DFT results

Q: What does HSE06 give for Sr3Ga2O6 in I4/mmm?
A: The volume per atom is 13.6 Å³/atom.

In the lab, unstrained Au3Cu (Pm-3m) shows a volume of 17.07 Å³/atom (diffraction).
Q: What does r²SCAN give for L12-ordered Au3Cu (uniaxial [111] strain of -4.5%)?
A: The volume per atom is 16.0 Å³/atom.

Task: estimate the OFR2 result for Y2LaGaN in P4/mmm.
Answer: volume per atom 22.4 Å³/atom

Task: estimate the r²SCAN result for TiNiSi2 in P4/nmm.
Answer: volume per atom 13.3 Å³/atom

Experimentally, BP (F-43m) has a volume of 11.77 Å³/atom (diffraction).
Q: What does r²SCAN give for wurtzite boron phosphide?
A: The volume per atom is 11.7 Å³/atom.

Q: What does r²SCAN+D3(BJ)-ATM give for Li5NbO5 in C2/m?
A: The volume per atom is 9.5 Å³/atom.

Task: estimate the PBEsol result for Sr2CaPd3Si6 in C2/m.
Answer: volume per atom 19.7 Å³/atom

Q: What does HSE06 give for Ba4O3 in P-43m ((111)-plane biaxial strain: +3.6%)?
A: The volume per atom is 32.8 Å³/atom.

Task: estimate the HSEsol result for Ni9CuAg2 in C2/m (remark: doubtful: the cell isn't fully relaxed).
Answer: volume per atom 12.0 Å³/atom

Task: estimate the PBEsol result for CeFeGe3 in I4mm.
Answer: volume per atom 17.6 Å³/atom

Task: estimate the r²SCAN result for RuRhZnSn in F-43m.
Answer: volume per atom 14.9 Å³/atom

Experimentally, MgSiP2 (I-42d) has a volume of 20.65 Å³/atom (diffraction).
Q: What does LDA give for magnesium silicon phosphide in Cm?
A: The volume per atom is 20.4 Å³/atom.

Task: estimate the PET-OMAD-S (machine-learned potential) result for ZnInAsS in R3m.
Answer: volume per atom 24.0 Å³/atom

Q: What does PBEsol give for ScInZnSe3 in Cmcm?
A: The volume per atom is 23.4 Å³/atom.

Task: estimate the optPBE-vdW result for LaRhSi in P4/nmm.
Answer: volume per atom 21.4 Å³/atom

Task: estimate the PET-OMat-S (machine-learned potential) result for Zn2AlNO2 in Cmc21.
Answer: volume per atom 11.7 Å³/atom

Q: What does MACE-MPA-0 (machine-learned potential) give for Nb7Pt in P4/mmm?
A: The volume per atom is 17.8 Å³/atom.

Task: estimate the LDA result for ZrNbGe2Sb2 in P4mm.
Answer: volume per atom 19.4 Å³/atom

Task: estimate the r²SCAN+rVV10 result for Nb2ZnC in P6_3/mmc ((10-10)-plane biaxial strain: -1%).
Answer: volume per atom 14.2 Å³/atom

Task: estimate the HSE06 result for ordered Cd0.5Zn0.5Ga3 in P4/mmm.
Answer: volume per atom 18.6 Å³/atom

Q: What does SevenNet-0 (machine-learned potential) give for Mg2InSbN4 in Pmn2_1?
A: The volume per atom is 14.5 Å³/atom.

Task: estimate the r²SCAN+D3(BJ) result for ordered In0.2Al0.8P in I-4m2.
Answer: volume per atom 21.2 Å³/atom

Q: What does revTPSS give for In2AlGaP2Sb2 in Pm?
A: The volume per atom is 27.1 Å³/atom.

Q: What does HSE06 give for ZrTa2C in P6_3/mmc?
A: The volume per atom is 16.1 Å³/atom.